## rutile-type WO2
rMS-RPBEl results
volume: 11.2 Å³ per atom
lab value: WO2 (P21/c): volume 11.09 Å³/atom (diffraction)

## high-pressure clinoenstatite (MgSiO3) [#15]
rigid-ion Morse (force field) results
volume: 11.0 Å³ per atom
lab value: MgSiO3 (Pbca): volume 10.41 Å³/atom (diffraction)

## NbIr3Ga2 intermetallic [#123], P = 5 GPa
vdW-DF-C09 results
volume: 14.3 Å³ per atom

## ordered Zr0.75Ti0.25O2 [#215], (001) biaxial strain, ε = +2.4%
PBEsol results
volume: 11.1 Å³ per atom

## TiPdNiGa intermetallic [#216]
PET-OMat-S (machine-learned potential) results
volume: 14.1 Å³ per atom

## TiV3SSe7 [Pm]
r2SCAN+D3(BJ) results
volume: 20.3 Å³ per atom

## stannite SnHgCu2Te4
SOGGA results
volume: 29.1 Å³ per atom

## Fe4Ni3 [I4/mmm], -3.6% uniaxial strain along [001]
EAM (force field) results
remark: doubtful: it relaxed to a cell whose proportions differ from the given one's by over 8%
volume: 10.8 Å³ per atom

## manganese molybdenum nitride (Mn2MoN) [#166]
PET-OMat-S (machine-learned potential) results
remark: not the ground state
volume: 11.3 Å³ per atom

## In4Au4TeSe7 [#6]
SevenNet-l3i5 (machine-learned potential) results
volume: 31.9 Å³ per atom

## La4RhAg3 [Pmm2], -0.75% biaxial strain in the (100) plane
PBEsol results
volume: 26.2 Å³ per atom

## FeCo3Au3 intermetallic [#8], +3% axial strain in the [100] direction
r2SCAN results
volume: 14.3 Å³ per atom

## cadmium lead selenide (CdPb4Se5) [#139], (110) biaxial strain, ε = +2%
rSCAN results
volume: 29.2 Å³ per atom

## zinc aluminum gallium oxide (Zn4AlGaO7) [#194], (0001) biaxial strain, ε = +3%
CHGNet 0.3.0+D3(BJ) (machine-learned potential) results
volume: 11.6 Å³ per atom

## Zn5Cd2S4Se3 [#160]
PBEsol results
volume: 22.1 Å³ per atom

## BaAg2ZnSn intermetallic [#44]
r2SCAN results
volume: 24.9 Å³ per atom

## W3Ta2C2N3 [#38], (010) biaxial strain, ε = -1.5%
PBEsol results
volume: 10.2 Å³ per atom

## GaIn3N3Sb [#38]
HSE06 results
volume: 18.5 Å³ per atom

## Ti2Pt2In intermetallic [#127]
OFR2 results
volume: 16.8 Å³ per atom

## V2MgO2F8 [#12], (001) biaxial strain, ε = +1%
PET-OMAD-S+D3(BJ) (machine-learned potential) results
volume: 14.1 Å³ per atom

## magnesium tungsten oxide (Mg3WO6) [#146]
optB88-vdW results
volume: 10.9 Å³ per atom

## Cu3AsSe4 [#7]
r2SCAN results
volume: 21.1 Å³ per atom

## Ni4RhAl5 intermetallic [#123]
r2SCAN results
volume: 12.0 Å³ per atom

## MgTi3Ru4 [R-3m]
SevenNet-0 (machine-learned potential) results
volume: 14.9 Å³ per atom

## strontium aluminum oxide (Sr3Al2O6) [#139], (100) biaxial strain, ε = -1.2%
r2SCAN results
volume: 12.8 Å³ per atom

## VNi2Ge [I4/mmm]
PET-OMat-S (machine-learned potential) results
volume: 12.2 Å³ per atom

## copper tin antimonide (CuSn2Sb3) [#9]
PET-OMat-S (machine-learned potential) results
volume: 32.8 Å³ per atom

## IBr3 [P-1], at 2 GPa
rev-vdW-DF2 results
volume: 30.5 Å³ per atom

## barium strontium hafnium sulfide (BaSrHfS4) [#63]
SevenNet-0 (machine-learned potential) results
volume: 27.1 Å³ per atom

## ordered Si0.5Sn0.5 [#82], (001) biaxial strain, ε = -1.6%
SevenNet-l3i5 (machine-learned potential) results
volume: 27.0 Å³ per atom

## C20H20S2 [#2], P = 2 GPa
HSE06+D3 results
volume: 8.5 Å³ per atom
lab value: C20H20S2 (P-1) at ambient pressure: volume 10.03 Å³/atom (300 K, diffraction)

## Ga2InTeSe2 [#156], P = 1 GPa
rev-vdW-DF2 results
volume: 27.4 Å³ per atom